L11 CuNi, +2% isotropic strain within the (0001) plane by WC => mean Fermi velocity ⟨v_F⟩ 3.295 10⁵ m/s, largest on-site spin moment 0.000 μ_B
CsCl-type rhodium aluminide by TPSS => mean Fermi velocity ⟨v_F⟩ 5.866 10⁵ m/s
hexagonal manganese telluride (MnTe) (P63/mmc), +2% isotropic strain within the (11-20) plane by WC => mean Fermi velocity ⟨v_F⟩ 3.311 10⁵ m/s, largest on-site spin moment 3.845 μ_B; vs observed: MnTe (P63/mmc): ordered moment 4.62 μB (for Mn, at 2 K, by neutron diffraction, on a single crystal)
hexagonal ordered Sn0.5Ge0.5 (P63/mmc) by WC => mean Fermi velocity ⟨v_F⟩ 9.285 10⁵ m/s, Hill-averaged shear modulus G_H 16.69 GPa, E_VRH 45.40 GPa, E − E(P3m1) 77.89 meV per atom, Poisson's ratio (Voigt–Reuss–Hill average) 0.360, v_L (polycrystal) 3.430 km/s
orthorhombic CoNiPtW (Pmmm) by DFT-PBEsol (remark: doubtful) => mean Fermi velocity ⟨v_F⟩ 2.207 10⁵ m/s
rhombohedral Br2LaZr (R3m) by DFT (LDA) => mean Fermi velocity ⟨v_F⟩ 1.080 10⁵ m/s
CsCl-type RuTa by DFT-PBEsol (remark: doubtful) => mean Fermi velocity ⟨v_F⟩ 3.148 10⁵ m/s
orthorhombic AuTh (Cmcm), +3% isotropic strain within the (001) plane by LDA+SOC (remark: doubtful) => mean Fermi velocity ⟨v_F⟩ 3.012 10⁵ m/s
tetragonal MoN2V (P4/mmm) by DFT-PBEsol (remark: doubtful) => mean Fermi velocity ⟨v_F⟩ 3.919 10⁵ m/s
trigonal OPt2 (P-3m1) by RPBE => mean Fermi velocity ⟨v_F⟩ 2.798 10⁵ m/s
LiInBiCl (P-6m2) by DFT-PBEsol => mean Fermi velocity ⟨v_F⟩ 3.219 10⁵ m/s
hexagonal palladium(II) selenide (PdSe) (P63/mmc) by DFT-r2SCAN => mean Fermi velocity ⟨v_F⟩ 4.503 10⁵ m/s
NiCu2 (Immm) by DFT-PBE => mean Fermi velocity ⟨v_F⟩ 4.775 10⁵ m/s
LiAg2Tl (I4/mmm) by DFT-PBE (remark: doubtful) => mean Fermi velocity ⟨v_F⟩ 10.73 10⁵ m/s
simple cubic antimony, at 2 GPa by DFT-r2SCAN => mean Fermi velocity ⟨v_F⟩ 16.81 10⁵ m/s
L12 TiPd3 (Pm-3m) by DFT (LDA) => mean Fermi velocity ⟨v_F⟩ 2.599 10⁵ m/s
cubic vanadium nitride by MS2 => mean Fermi velocity ⟨v_F⟩ 4.335 10⁵ m/s
tetragonal GePtSeTe (P4/mmm) by DFT (LDA) => mean Fermi velocity ⟨v_F⟩ 9.541 10⁵ m/s
AuCu3-type Sn3Y (Pm-3m), [111] axis strained by -3.6%, remaining dimensions unchanged by optB88-vdW => mean Fermi velocity ⟨v_F⟩ 6.780 10⁵ m/s, E_strained − E_unstrained 9.412 meV per atom, longitudinal stress in uniaxial tension (+) or compression (−) -3.322 GPa
hexagonal Ag2AlSn (P-6m2) by SCAN => mean Fermi velocity ⟨v_F⟩ 11.60 10⁵ m/s
HfTiN2 (P-6m2), on the lattice of HfZrN2 by optB88-vdW (remark: doubtful) => mean Fermi velocity ⟨v_F⟩ 3.467 10⁵ m/s
AuIn (Cmmm), at 6 GPa by DFT-r2SCAN (remark: doubtful) => mean Fermi velocity ⟨v_F⟩ 13.87 10⁵ m/s
trigonal GaInNSb (P3m1), -3% isotropic strain within the (0001) plane by DFT (LDA) (remark: doubtful) => mean Fermi velocity ⟨v_F⟩ 4.975 10⁵ m/s, E_strained − E_unstrained 16.90 meV per atom
orthorhombic SiW (Cmmm) by LAK (remark: doubtful) => mean Fermi velocity ⟨v_F⟩ 8.777 10⁵ m/s